Co3NiS8 (C2/m) by DFT-HSE06 → calculated band gap Eg 0.00 eV
ScNiGe (Pnma), (010) surface, 8.1 Å film by DFT-PBEsol → D(E) averaged from about 0.2 eV below to about 0.2 eV above EF 0.399 states/eV per atom
Ba3ZrFe2O9 (P-3m1) by DFT-HSE06 → E_f -2.45 eV/atom
HfCu4Zn4 (I4/mmm) by PET-MAD-S 1.6 (machine-learned potential) (remark: doubtful: it relaxed to a cell whose proportions differ from the given one's by over 8%) → atomic volume 13.7 Å^3/atom
Ta6V7(10-11) slab (R-3m), 4.3 Å film by r²SCAN+SOC → electron work function 4.14 eV
RbBaHgBi(110) slab (F-43m), 8.9 Å film by DFT-HSE06 → specific surface energy 0.30 J m-2
CdHg2SeO6 (P-1) by r²SCAN+rVV10 → atomic volume 15.2 Å^3/atom; vs expt.: volume = 15.30 Å³/atom (diffraction)
CaMg2PBi (P3m1), (11-20) surface, 4.5 Å film by DFT-r2SCAN → specific surface energy 0.61 J m-2
Co2PdAl3 (P4/mmm) by DFT-r2SCAN → lattice constant a 2.806 angstrom, lattice constant c 9.347 angstrom, density 6.887 g/cm^3, average nearest-neighbor distance ⟨dNN⟩ 2.490 angstrom, minimum atomic pair distance r_min 2.455 angstrom
CuCdAlS3(010) slab (Cm), 5.7 Å film by vdW-DF2 → E_vac − E_CBM 3.88 eV
Nb4VIr5 (P4/mmm), (101) surface, 11.2 Å film by HISS → calculated band gap Eg 0.00 eV
SrAg2GeS4 (I222) by DFT-HSE06 → atomic volume 22.9 Å^3/atom